{"formula": "Rh2Cu3", "sg": "I4/mmm", "case": "at 4 GPa", "xc": "DFT (PBEsol)", "remark": "doubtful", "net moment [μB per atom]": 0.1}
{"formula": "scheelite scandium vanadate", "case": "(001) in-plane biaxial strain of -0.75%", "xc": "DD-r2SCANH", "calculated band gap [eV]": 4.4, "observed": "unstrained ScVO4 (I41/amd): optical gap 3.49 eV (77 K, lowest band of the luminescence excitation spectrum)"}
{"formula": "BaRh2B2", "sg": "I4/mmm, #139", "xc": "vdW-DF-cx", "volume [Å³ per atom]": 17, "observed": "volume 17.24 Å³/atom (diffraction)"}
{"formula": "HgSc2Se2Te2", "sg": "C2, #5", "xc": "r2SCAN+D3(BJ)", "calculated smallest direct gap [eV]": 1.549}
{"formula": "zincblende cadmium telluride", "sg": "F-43m, #216", "case": "under +2.25% shear between [110] and [001]", "xc": "HSE06 hybrid DFT", "calculated smallest direct gap [eV]": 1.456, "observed": "unstrained CdTe (β, F-43m): band gap 1.44 eV (300 K)"}
{"formula": "Cd5SSe3Te", "sg": "R3m, #160", "case": "under an applied pressure of 2 GPa", "xc": "Stillinger-Weber (force field)", "volume [Å³ per atom]": 27}
{"formula": "Ta2NbWRu2", "sg": "Cmmm, #65", "xc": "MACE-MPA-0 (machine-learned potential)", "shear modulus (Hill average) [GPa]": 88.88, "Young's modulus (Hill average) [GPa]": 238.1, "Poisson's ratio (Hill average)": 0.340, "longitudinal speed of sound in a polycrystal [km/s]": 5.066, "transverse speed of sound in a polycrystal [km/s]": 2.496, "elastic Debye temperature [K]": 329.0}
{"formula": "B3P2Sb", "sg": "P3m1, #156", "case": "(0001) biaxial strain, ε_∥ = +1%, ε_⊥ = 0", "xc": "DFT (PBEsol)", "energy relative to the unstrained cell [meV/atom]": 3.008, "mean in-plane stress, positive in tension [GPa]": 3.519}
{"formula": "CaGeO3 perovskite", "sg": "Pnma", "xc": "DFT (PBEsol)", "remark": "without LO-TO splitting", "top optical phonon [cm⁻¹]": 751}
{"formula": "Ga3N2As", "sg": "P3m1", "case": "+2% biaxial strain in the (10-10) plane", "xc": "r2SCAN+rVV10+SOC", "volume [Å³ per atom]": 15}
{"formula": "HfO2", "sg": "Pca21", "case": "-4.5% uniaxial strain along [001]", "xc": "r2SCAN meta-GGA", "energy relative to the unstrained cell [meV/atom]": 25.29, "uniaxial stress, positive in tension [GPa]": -15.39}
{"formula": "NiGa2S4 (nickel gallium sulfide)", "sg": "C2/m, #12", "case": "-4.5% uniaxial deformation along [010]", "xc": "rVV10+SOC", "net moment [μB per atom]": 0.0}
{"formula": "Ba3SrZn2P2Sb2", "sg": "Pm", "case": "on the lattice of Ba3SrZn2As2Sb2", "xc": "HSE06 hybrid DFT", "calculated smallest direct gap [eV]": 1.163}
{"formula": "B6NP5", "sg": "P3m1", "xc": "HSE06 hybrid DFT", "calculated smallest direct gap [eV]": 1.863, "hole mass (harmonic mean over directions) [m_e]": 0.346}
{"formula": "BaSrZn4O6", "sg": "C2/m, #12", "xc": "r2SCAN+D3(BJ)", "remark": "doubtful", "hole mass (harmonic mean over directions) [m_e]": 1.000}
{"formula": "Al2S3 (aluminium sulfide)", "sg": "R-3c, #167", "case": "under an applied pressure of 4 GPa", "xc": "HSE06 hybrid DFT", "lowest optical phonon at the zone centre (negative if imaginary) [cm⁻¹]": 180.1}
{"formula": "Hf2TiMnAl3", "sg": "P6mm, #183", "case": "-2% uniaxial deformation along [11-20]", "xc": "r2SCAN meta-GGA", "remark": "doubtful", "mean transverse strain [%]": 0.414}
{"formula": "Ba3Y", "sg": "Pmm2, #25", "xc": "DFT (PBEsol)", "volume [Å³ per atom]": 47}
{"formula": "Cu3VSe3Te", "sg": "R3m", "case": "on the lattice of Cu3NbSe3Te", "xc": "OFR2", "calculated smallest direct gap [eV]": 1.175}
{"formula": "Hf2CrN3", "sg": "Immm, #71", "case": "(001) in-plane biaxial strain of -0.75%", "xc": "DFT (PBEsol)", "calculated band gap [eV]": 0.0}
{"formula": "GeNb2GaSb2", "sg": "P-4m2, #115", "xc": "DFT (PBEsol)", "bulk modulus [GPa]": 137}
{"formula": "YAgOSe", "sg": "P4/nmm, #129", "xc": "MACE-MPA-0 (machine-learned potential)", "remark": "without LO-TO splitting", "top optical phonon [cm⁻¹]": 433}
{"formula": "RbKAuBi", "sg": "Ama2, #40", "xc": "DFT (PBEsol)", "hole mass (harmonic mean over directions) [m_e]": 1.060, "shear modulus (Hill average) [GPa]": 6.52, "Young's modulus (Hill average) [GPa]": 17.14, "Poisson's ratio (Hill average)": 0.315, "longitudinal speed of sound in a polycrystal [km/s]": 1.995}
{"formula": "BaTl2Te4", "sg": "P4/nbm, #125", "xc": "DFT (PBEsol)", "bulk modulus [GPa]": 21}
{"formula": "In3Ga2N4As", "sg": "R3m, #160", "xc": "r2SCAN+SOC", "density of states within about 0.2 eV of the Fermi level [states/eV per atom]": 0.055}
{"formula": "K2PtF4", "sg": "P4/mmm, #123", "xc": "PET-MAD-S 1.6 (machine-learned potential)", "shear modulus (Hill average) [GPa]": 12.61, "Young's modulus (Hill average) [GPa]": 32.45, "elastic constant C11 [GPa]": 46.45, "elastic constant C12 [GPa]": 16.89, "elastic constant C13 [GPa]": 16.07, "elastic constant C33 [GPa]": 38.43}
{"formula": "As3PSe6", "sg": "Pm, #6", "xc": "HSE06+D3(BJ)", "energy of formation [eV per atom]": -0.1}
{"formula": "GaBNAs", "sg": "P-6m2, #187", "xc": "rev-vdW-DF2", "remark": "doubtful: the gap is so narrow that the bands may be inverted", "mean electron mass [electron masses]": 0.10}
{"formula": "TiTa2VC3", "sg": "R3m, #160", "xc": "vdW-DF-cx", "remark": "doubtful: it includes the strain energy of another functional's geometry", "energy of formation [eV per atom]": -0.7}
{"formula": "Sc4Al3N7", "sg": "R3m, #160", "xc": "PET-OMat-S (machine-learned potential)", "elastic constant C44 [GPa]": 137.5, "Poisson's ratio (Hill average)": 0.222, "longitudinal speed of sound in a polycrystal [km/s]": 9.887, "transverse speed of sound in a polycrystal [km/s]": 5.910, "elastic Debye temperature [K]": 897.6}
{"formula": "RbK3Se2", "sg": "P-4m2, #115", "xc": "optPBE-vdW", "volume [Å³ per atom]": 40}
{"formula": "TiCr2Mn", "sg": "F-43m, #216", "xc": "MACE-MPA-0 (machine-learned potential)", "energy of formation [eV per atom]": -0.1}